Calculated properties

- Ba2BiTaO6 [Pmm2], -2% uniaxial strain along [010]: vdW-DF-C09 calculated direct gap E$_{g}$,dir 2.256 eV; vs experimental value: Ba2BiTaO6 (R-3): band gap = 3.2 eV (film, 40 nm, optical absorption)
- alpha-AgGaO$_{2}$ [R-3m, #166], uniaxially strained by +0.8% along [0001]: HSE calculated direct gap E$_{g}$,dir 3.338 eV, strain energy 0.924 meV atom⁻¹, stress along the uniaxial loading direction (positive for tension) 3.193 GPa; vs experimental value: unstrained AgGaO2 (β, cristobalite structure, Pna21): band gap = 2.18 eV
- Pb$_{4}$GeS$_{2}$Se$_{3}$ [R-3m, #166], -1.5% biaxial strain parallel to (11-20): r²SCAN calculated direct gap E$_{g}$,dir 0.435 eV
- Cu$_{3}$AgGe$_{2}$S$_{4}$Se$_{2}$ [P1, #1]: HSE calculated direct gap E$_{g}$,dir 1.296 eV
- NaCuZrS3 [Cmcm]: HSE calculated direct gap E$_{g}$,dir 1.453 eV; vs experimental value: band gap = 1.4 eV (powder, diffuse reflectance)
- wurtzite ZnTe [P63mc]: LDA calculated direct gap E$_{g}$,dir 1.123 eV; vs experimental value: ZnTe (P63mc): band gap = 2.3 eV (nanostructure, micro-photoluminescence of single nanowires at room temperature)
- SiO$_{2}$ [P2$_{1}$2$_{1}$2$_{1}$, #19]: HSE calculated direct gap E$_{g}$,dir 7.527 eV; vs experimental value: SiO2 (P42/mnm): optical gap = 8.75 eV (single crystal, 290 K, optical absorption threshold)
- Al4B3Sb7 [Imm2]: PBE0-1/3 calculated direct gap E$_{g}$,dir 2.072 eV